First-principles data

## monoclinic SnGeSiN₄ (Pm), neutral Ge_Sn center (site 1 of 2), 28-atom cell, from the pure elements
PET-MAD-S 1.6+D3(BJ) (machine-learned potential) results
formation enthalpy: -1.65 eV

## In3AlP4 (Amm2)
PET-OMAD-S (machine-learned potential) results
max. Γ phonon freq. (computed cell): 386.9 1/cm

## stishovite (SiO2) (P42/mnm), neutral C interstitial, 24-atom cell, O-rich
DFT (PBEsol) results
formation enthalpy: 9.32 eV

## rhombohedral MgSnSb₂ (R3m)
DFT (PBEsol) results
cell length a: 4.631 angstrom
unit-cell parameter c: 22.16 angstrom

## tetragonal zirconium dioxide
MACE-MPA-0 (machine-learned potential) results
atomic volume: 11.8 Å³ per atom
measured: volume = 11.16 Å³/atom (diffraction)

## cubic NaCu₂ (Fd-3m)
optB88-vdW results
D(E) averaged from about 0.4 eV below to about 0.4 eV above E_F: 0.277 states/eV per atom

## Rb4PdPtC4 (C2/m), (010) surface, 5.3 Å film
PET-OMat-S (machine-learned potential) results
surface energy: 0.19 J/m^2

## AuGaTe2 (R3m)
MACE-MPA-0 (machine-learned potential) results
atomic volume: 32.0 Å³ per atom

## fcc Ir (Fm-3m), (110) surface, 6.8 Å film
DFT (PBE) results
surface energy: 2.85 J/m^2

## tetragonal indium monotelluride(100) surface (I4/mcm), 8.6 Å film
DFT (LDA) results
remark: doubtful: it includes the strain energy of another functional's geometry
surface energy: 0.25 J/m^2

## AlB2-type yttrium diboride, neutral Hᵢ center, 24-atom cell
r²SCAN+rVV10 results
D(E) averaged from about 0.4 eV below to about 0.4 eV above E_F: 0.261 states/eV per atom

## Hf2PbSi (Pmn21), (100) surface, 5.9 Å film
hybrid DFT (HSE06) results
calculated bandgap: 0.00 eV

## TaVN2 (P-6m2)
DFT (PBE) results
elastic modulus C44: 227.9 GPa

## trigonal Pd₂In₃ (P-3m1)
DFT (LDA) results
D(E) averaged from about 0.2 eV below to about 0.2 eV above E_F: 0.325 states/eV per atom

## cubic ordered Hf₀.₅Zr₀.₅Mo₂ (F-43m), Cr_Mo center, 6.25% Cr
DFT (PBE) results
D(E) averaged from about 0.4 eV below to about 0.4 eV above E_F: 0.634 states/eV per atom

## monoclinic ordered Si₀.₅Ge₀.₅ (Cm), Sb_Ge center (next to 1 Ge and 3 Si), under -1% of biaxial strain in the (10-10) plane ({211} on the underlying cubic axes), 1 in 27
DFT (PBE) results
remark: doubtful: it includes the strain energy of another functional's geometry
energy of substitution: 1.01 eV

## orthorhombic TiMoP₂(010) surface (Imm2), 9.8 Å film
DFT (r2SCAN) results
workfunction: 4.70 eV

## trigonal Al₃PAsSb (P3m1), neutral Va_Sb center, 24-atom cell
PBEsol+D3 results
largest local magnetic moment (spin contribution): 0.071 μ_B

## FeNiB2 (Pmn21)
DFT (LDA) results
atomic volume: 7.5 Å³ per atom

## In2Ga4SeS5 (Cm), sheet, 1 layer
r²SCAN+D3(BJ) results
remark: doubtful
electron affinity χ: 3.94 eV

## rhombohedral ZrSiC₂ (R3m)
DFT (PBEsol) results
harmonic mean of the directional hole effective masses: 0.757 m_0

## Pt2In3Al (Cmmm)
PET-OMat-S (machine-learned potential) results
compression modulus: 91 GPa

## monoclinic YSc₂AlN₄ (P2/m)
PET-OMAD-S (machine-learned potential) results
G_Hill: 127.8 GPa
polycrystalline Young's modulus (Hill): 313.7 GPa

## orthorhombic Na₂ZnSe₂ (Ibam), N_Se center, 12.5% N
DFT (PBE) results
cell length a: 6.535 angstrom
cell length b: 11.58 angstrom
unit-cell parameter c: 6.185 angstrom
doped-site bond distance d_avg, averaged over the 2 nearest neighbours: 1.989 angstrom
ΔV/V (per-atom volumes): -4.352 %